DFT results

- LaZrNi2Ge2 in P-3m1: r²SCAN volume 18.4 Å³ per atom
- CsCuC2 in P42/mmc, +1.5% uniaxial strain along [110]: GGA-PBEsol volume 27.2 Å³ per atom
- HfPt2 in Cmcm, No. 63: SevenNet-0 (machine-learned potential) volume 17.2 Å³ per atom
- MgSiO3 in R3c, at 1.5 GPa: GGA-PBEsol volume 8.4 Å³ per atom; vs expt.: MgSiO3 (Pbca) at ambient pressure: volume 10.42 Å³/atom (diffraction)